At the r²SCAN level, Li2Mg2GeO5 (space group Cmc21) shows a volume of 11 Å³ per atom.

According to r2SCAN+rVV10, LiS₄SnTa₂ (space group R3̄m, #166) has a density of 7.04 g/cm³, a cohesive energy of 5.48 eV/atom and a states at Fermi level of 0.186 per eV per atom.

According to r2SCAN+U, CuNiF6 (space group P21/c) has a largest atomic moment of 1.17 μB, a magnetisation of 0.13 T and a lead of parallel spins over the best other order of -66 meV per magnetic atom.

According to r²SCAN, Ba2CaAl3Si3 (space group P-62m) has a magnetic moment of 0.0 μB per atom.

At the r²SCAN level, BeGa₂Te₄ (space group I4̄, #82) shows a magnetic moment of 0.0 μB per atom.

At the r²SCAN level, BaPtSb (space group Pnma) shows a calculated band gap of 0.0 eV. In experiments on BaPtSb (P-6m2), the band gap is 0 eV (a metal, no gap).

According to r²SCAN, Li₂Mn₃N₃ (space group Pmmn, #59) has a largest atomic moment of 3.30 μB, a magnetisation of 0.00 T, a size of the spin polarisation at Fermi level of 0.0 % and a lead of parallel spins over the best other order of -414 meV per magnetic atom.

According to AFQMC on cohesion (against r2SCAN), AgN₂P (space group I4̄2d, #122) has a correction by AFQMC to the cohesive energy of 0.04 eV per atom.

According to r2SCAN+U, Li5Ni13O18 (space group C2/m) has a density of 5.71 g/cm³, an energy above competing phases of 15 meV/atom and a states at Fermi level of 0.04 per eV per atom.

At the r²SCAN level, CoCr₂Se₄ (space group C2/m, #12) shows a largest atomic moment of 2.81 μB, a magnetisation of 0.00 T and a lead of parallel spins over the best other order of -44 meV per magnetic atom.

At the HSE06 level, Cd₂O₃Ra₃S₂ (space group R3m, #160) shows a calculated band gap of 2.6 eV.

According to r2SCAN+U, MgO₃V₂ (space group Immm, #71) has a calculated least direct gap of 2.79 eV.